First-principles data

According to r²SCAN, a (001) slab of Pd₂Ta (roughly 12 Å in thickness, outermost Pd sites occupied by Ag) has a work function of 4.4 eV. At the r²SCAN level, the (100) surface of Ag2AlBSe4 (I-4) (11.5 Å film) (remark: doubtful: it includes the strain energy of another functional's geometry) shows a surface energy of 0.7 J/m². According to WC, the (100) face of tetragonal Pt₂FeTi (I4/mmm) (7.7 Å thick layer) (remark: doubtful: it includes the strain energy of another functional's geometry) has a surface energy of 2.8 J/m². According to r²SCAN, the (010) surface of Ag2SnSe2Te (Cmc21) (3.8 Å film) has a calculated smallest direct gap of 1.110 eV. According to LDA, tetragonal Ni₆CoZr (P4/mmm) has a calculated band gap of 0.0 eV. At the HSE06+D3 level, a 2D sheet of monoclinic Bi₂OS₂ (C2/m) (2L) shows an electron affinity of 3.3 eV. At the r²SCAN level, arsenic at the silicon position (As_Si) in orthorhombic AlLa₂Si (Pmc2₁) (1/8 substitution) shows a density of states within about 0.4 eV of the Fermi level of 0.827 states/eV per atom. At the mBJ level, molybdenum at the zirconium position (Mo_Zr) (8-fold site) in tetragonal Zr₃GeO₈ (I4̄2m) (1/6 substitution) shows a net spin moment of the cell of 2 μB and a largest spin moment on one atom of 1.695 μB. At the r²SCAN level, the (010) face of monoclinic AlY₄Cl₅ (C2/m) (3.7 Å thick layer) shows an electron affinity of 2.8 eV. At the r2SCAN50 level, Sr3CoC3N3 (P63/m) shows a volume of 17 Å³ per atom. According to r²SCAN, delafossite ScCuO2 (R-3m) has a volume of 13 Å³ per atom. As measured, it has a volume of 12.75 Å³/atom (diffraction). According to r²SCAN, the (110) face of tetragonal SnTa₈ (I4/mmm) (20.8 Å thick layer) has a mean distance to the nearest neighbour of 2.825 Å, a distance between the film's outermost nuclei of 18.49 Å and a shortest distance between two atoms of 2.768 Å.